First-principles data

KTiSi2O6 in C2/c
functional: r2SCAN+U
maximum local moment m_max: 0.72 μ_B
magnetization: 0.00 T
energy of the lowest non-ferromagnetic order relative to the ferromagnetic state: -2 meV per magnetic atom

NaFeW2O8 in P2/c
functional: r2SCAN+U
maximum local moment m_max: 3.96 μ_B
magnetization: 0.00 T
energy of the lowest non-ferromagnetic order relative to the ferromagnetic state: -1 meV per magnetic atom
experiment: ordered moment 4.5 μB (single crystal, for Fe, 1.6 K, single-crystal neutron diffraction)

Ni3Fe3Se5S3 in Pm
functional: r²SCAN
maximum local moment m_max: 3.44 μ_B
magnetization: 0.01 T
absolute spin polarisation at the Fermi level: 63 %
energy of the lowest non-ferromagnetic order relative to the ferromagnetic state: -55 meV per magnetic atom

NiMnS2 in R-3m
functional: r²SCAN
maximum local moment m_max: 4.47 μ_B
magnetization: 1.26 T

CsNiPO4 in Pna21
functional: r2SCAN+U
maximum local moment m_max: 1.67 μ_B
magnetization: 0.00 T
energy of the lowest non-ferromagnetic order relative to the ferromagnetic state: -1 meV per magnetic atom

Gd2In in P63/mmc
functional: r2SCAN+rVV10
maximum local moment m_max: 7.52 μ_B
magnetization: 2.10 T
absolute spin polarisation at the Fermi level: 37 %
energy of the lowest non-ferromagnetic order relative to the ferromagnetic state: 7 meV per magnetic atom

Gd2Pb in P63/mmc
functional: PBE
maximum local moment m_max: 7.53 μ_B
magnetization: 2.04 T
absolute spin polarisation at the Fermi level: 0.0 %
energy of the lowest non-ferromagnetic order relative to the ferromagnetic state: 33 meV per magnetic atom

LaCr3O6 in R3
functional: PBE
maximum local moment m_max: 2.29 μ_B
magnetization: 0.00 T
energy of the lowest non-ferromagnetic order relative to the ferromagnetic state: -41 meV per magnetic atom

brannerite-type MnV2O6 in C2/m
functional: r2SCAN+U
remark: the magnetic order is undecided
maximum local moment m_max: 4.10 μ_B
magnetization: 0.57 T
energy of the lowest non-ferromagnetic order relative to the ferromagnetic state: 0.0 meV per magnetic atom

LiO2 in I4/mmm
functional: r2SCAN+rVV10
remark: the magnetic order is undecided
maximum local moment m_max: 0.36 μ_B
magnetization: 0.40 T
absolute spin polarisation at the Fermi level: 100 %
energy of the lowest non-ferromagnetic order relative to the ferromagnetic state: 0.3 meV per magnetic atom

Lu2CuRuO6 in P21/m
functional: r²SCAN
maximum local moment m_max: 1.07 μ_B
magnetization: 0.00 T
energy of the lowest non-ferromagnetic order relative to the ferromagnetic state: -48 meV per magnetic atom

FeAlO2(OH)2 in Fdd2
functional: r²SCAN
maximum local moment m_max: 3.80 μ_B
magnetization: 0.00 T
energy of the lowest non-ferromagnetic order relative to the ferromagnetic state: -200 meV per magnetic atom

Fe3PtN in Pm-3m
functional: r2SCAN+rVV10
maximum local moment m_max: 2.64 μ_B
magnetization: 1.80 T
absolute spin polarisation at the Fermi level: 71 %
energy of the lowest non-ferromagnetic order relative to the ferromagnetic state: 99 meV per magnetic atom
experiment: saturation moment per atom 1.58 μB (fcc)

Na2MnOF4 in Immm
functional: r2SCAN+U
maximum local moment m_max: 2.34 μ_B
magnetization: 0.00 T
energy of the lowest non-ferromagnetic order relative to the ferromagnetic state: -126 meV per magnetic atom

NaMnO2 in I-42d
functional: r2SCAN+U
maximum local moment m_max: 3.15 μ_B
magnetization: 0.00 T
energy of the lowest non-ferromagnetic order relative to the ferromagnetic state: -44 meV per magnetic atom
experiment: NaMnO2 (C2/m): ordered moment 2.92 μB (for Mn)

BaCuB2O5 in C2
functional: r²SCAN
remark: the magnetic order is undecided
maximum local moment m_max: 0.67 μ_B
magnetization: 0.10 T
energy of the lowest non-ferromagnetic order relative to the ferromagnetic state: 0.0 meV per magnetic atom